DFT results

Ge5Si (space group P3m1), +1.6% uniaxial strain along [0001] by r2SCAN0 (remark: doubtful: the run may have ended in a false, metastable or unconverged electronic or spin state) -> computed bandgap energy 1.7 eV
RuPt (space group P4/mmm), sheared by +6.75% between the [100] and [001] axes by vdW-DF-cx -> average DOS within approximately ±0.2 eV of the Fermi level 1.427 states/eV per atom, Fermi velocity averaged over the Fermi surface 4.680 10⁵ m/s, E_strain 43.21 meV/atom, shear stress component 14.22 GPa
CdSn4S5 (space group I4) by hybrid DFT (HSE06) -> computed smallest direct gap 0.512 eV
Al3N2P (space group I-4m2) by vdW-DF-cx -> ΔEf -1.0 eV atom⁻¹
CoInSi (space group P21/m), (010) biaxial strain, ε = +2% by hybrid DFT (HSE06) -> V/N 16 Å^3/atom
ZnAlBO4 (space group I-4), (001) biaxial strain, ε = +1.6% by DFT (r2SCAN) -> lowest zone-centre optic mode frequency (negative when imaginary) 178.7 cm^-1, ε∞ (isotropic average) 2.986, directionally averaged long-wavelength refractive index 1.728, extraordinary minus ordinary refractive index -0.014
VSe (space group P63/mmc) by DFT (r2SCAN) (remark: not the ground state) -> average DOS within approximately ±0.2 eV of the Fermi level 0.088 states/eV per atom, electron spin polarization in an energy window around EF 35.85 %, highest spin moment of any atom 2.716 μB
Zr3Cu4Ga2 (space group P-62m) by DFT (PBEsol) (remark: without LO-TO splitting) -> highest-frequency Γ mode without LO–TO splitting 250 cm^-1
RbK2NaBr4 (space group P2/m), under biaxial strain of +3% in the (001) plane, other dimensions fixed by MACE-MPA-0 (machine-learned potential) -> E_strain 5.870 meV/atom, mean in-plane stress (negative in compression) 0.777 GPa
BaGe2F6 (space group Immm) by DFT (r2SCAN) (remark: without LO-TO splitting) -> highest-frequency Γ mode without LO–TO splitting 433 cm^-1
Rb3CuI2 (space group Immm), (001) biaxial strain, ε = +1.5% by MACE-MPA-0 (machine-learned potential) -> V/N 50 Å^3/atom
Si (space group Ia-3), (001) biaxial strain, ε = -1.6% by SCAN -> V/N 18 Å^3/atom [experimental value: unstrained Si (Ia-3): volume 18.26 Å³/atom (diffraction)]
Sn2MgO2Cl2 (space group C2/m) by rVV10 -> V/N 20 Å^3/atom
LuMn2Ge2 (space group Fmmm) by AM05 -> average DOS within approximately ±0.4 eV of the Fermi level 0.583 states/eV per atom, electron spin polarization in an energy window around EF -10.46 %, highest spin moment of any atom 1.978 μB [experimental value: LuMn2Ge2 (I4/mmm): ordered moment 2.32 μB (polycrystal, for Mn, 2 K, neutron powder diffraction)]
Ge3Si (space group R3m), -1% biaxial strain in the (0001) plane by GW (G₀W₀@HSE06) -> computed bandgap energy 1.0 eV
SrPt4In (space group F-43m) by rSCAN -> ΔEf -0.7 eV atom⁻¹